r2SCAN gives NbMnPt6 (P4/mmm, #123) a volume of 15 Å³ per atom. r2SCAN gives La3Ni4Zn7 (C2/m, #12) a volume of 18 Å³ per atom. r2SCAN+rVV10 gives RbAgAu2S2 (C2/m, #12) a volume of 26 Å³ per atom. r2SCAN predicts that Ti2Fe12P7 (P-6) has a volume of 11 Å³ per atom. r2SCAN predicts that MnFe4Pt15 (P4/mmm, #123) has a volume of 15 Å³ per atom. r2SCAN gives Ti5In2Ga (I4/mmm, #139) a volume of 18 Å³ per atom. r2SCAN predicts that ordered Mg1.5Zn2.5Ga3 (Pmmn, #59) has a volume of 17 Å³ per atom. r2SCAN gives Zr3Fe3CuGe2 (P-62m, #189) a volume of 16 Å³ per atom. r2SCAN gives Ti2AuAl2 (P4/mbm) a volume of 17 Å³ per atom. r2SCAN gives EuCO2Cl (C2/m, #12) a volume of 16 Å³ per atom. r2SCAN gives Mg3Sn(CO3)4 (R32, #155) a volume of 10 Å³ per atom. r2SCAN gives CaLaZn4 (Imm2, #44) a volume of 22 Å³ per atom. r2SCAN+U predicts that Ba5Ho8Mn4O21 (I4/m, #87) has a volume of 14 Å³ per atom. When it is measured, the volume is 14.50 Å³/atom (diffraction). r2SCAN+U predicts that BaSrFe2O6 (P4/mmm, #123) has a volume of 12 Å³ per atom. r2SCAN+rVV10 gives Rb2Pu2HfSe6 (C2/m, #12) a volume of 32 Å³ per atom. r2SCAN predicts that Sc6PtP2Se3 (C2/m, #12) has a volume of 20 Å³ per atom.